{"compound": "MoHfN2", "space_group": "P-6m2, No. 187", "system": "neutral molybdenum vacancy, 32 atoms/cell", "method": "DFT (PBEsol)", "density of states within about 0.4 eV of the Fermi level [states/eV per atom]": 0.447}
{"compound": "Pb6Te2SeS3", "space_group": "C2/m, No. 12", "method": "DFT (PBEsol)", "mean distance from Te to its 6 nearest neighbours [Å]": 3.176, "mean distance from Se to its 6 nearest neighbours [Å]": 3.083}
{"compound": "Al5GaN6", "space_group": "P31m, No. 157", "method": "HSE06 hybrid DFT", "calculated widest gap near the Fermi level [eV]": 5.196, "calculated gap between filled and empty levels [eV]": 5.196}
{"compound": "ordered SrHf0.5Ti0.5O3", "space_group": "I4/m, No. 87", "system": "niobium atom occupying a hafnium lattice site, 1 out of 4", "method": "r²SCAN+D3(BJ)", "remark": "doubtful: the moment doesn't fit the electron count, so bands are partly filled on this k-mesh", "net spin moment of the cell [μB]": 0.556, "largest spin moment on one atom [μB]": 0.081}
{"compound": "MgCdGe2As4", "space_group": "I-4", "system": "neutral Cd interstitial, 32-atom cell, from the pure elements", "method": "PET-OMAD-S+D3(BJ) (machine-learned potential)", "defect formation energy [eV]": 1.25}
{"compound": "CoSbS", "space_group": "P213", "system": "neutral S interstitial, 24-atom cell, from the pure elements", "method": "DFT-LDA", "remark": "doubtful: it includes the strain energy of another functional's geometry", "defect formation energy [eV]": 2.07}
{"compound": "alpha-quartz GeO2(0001)", "system": "5.7 Å slab", "method": "DFT (PBEsol)", "mean distance to the nearest neighbour [Å]": 1.699, "distance between the film's outermost nuclei [Å]": 4.831, "shortest distance between two atoms [Å]": 1.630}
{"compound": "ZnHgCdTe3", "space_group": "Imm2, No. 44", "system": "neutral zinc-on-cadmium antisite, 30 atoms/cell", "method": "DFT (PBE)", "mean outward shift of the defect site's first shell of neighbours [Å]": -0.147, "largest shift of a host atom [Å]": 0.157}
{"compound": "L10 MnPt", "method": "r2SCAN meta-GGA", "density of states within about 0.4 eV of the Fermi level [states/eV per atom]": 0.260, "spin polarisation near the Fermi level [%]": -7.08, "largest spin moment on one atom [μB]": 4.090, "experimental value": "ordered moment 4.3 μB (powder, for Mn, 295 K, neutron diffraction)"}
{"compound": "TiHf2N3", "space_group": "I4/mmm, No. 139", "system": "tin atom occupying a hafnium lattice site, 1 out of 10", "method": "DFT (PBEsol)", "lattice constant a [Å]": 3.132, "lattice constant c [Å]": 13.31, "mean distance from the doped site to its 6 nearest neighbours [Å]": 2.204, "change in volume per atom [%]": 0.868}
{"compound": "CsSbO2", "space_group": "C2/c, No. 15", "method": "BLYP+D3", "remark": "doubtful: it relaxed to a cell whose proportions differ from the given one's by over 8%", "calculated band gap [eV]": 2.36}
{"compound": "BaSi", "system": "(001)-oriented slab, t ≈ 10 Å, outermost Ba atoms replaced with Ca", "method": "DFT (PBEsol)", "mean distance to the nearest neighbour [Å]": 2.824, "height between the outermost atoms [Å]": 8.292, "distance from a replaced site to the nearest atom of the rest of the film [Å]": 3.126}